Simulation summary

Li₇Ti₁₀Ni₁₀Al₁₁ (space group P4̄m2) by r2SCAN meta-GGA -> atomic volume 13 Å³ per atom
Rb₂Te₃ (space group Immm) by r2SCAN meta-GGA -> atomic volume 40 Å³ per atom [measured: Rb2Te3 (Pnma): volume = 40.83 Å³/atom (diffraction)]
EuGa₄ (space group I4/mmm) by GGA-PBE -> atomic volume 21 Å³ per atom [measured: volume = 20.94 Å³/atom (diffraction)]
LiScNiSi (space group F4̄3m) by GGA-PBE -> atomic volume 13 Å³ per atom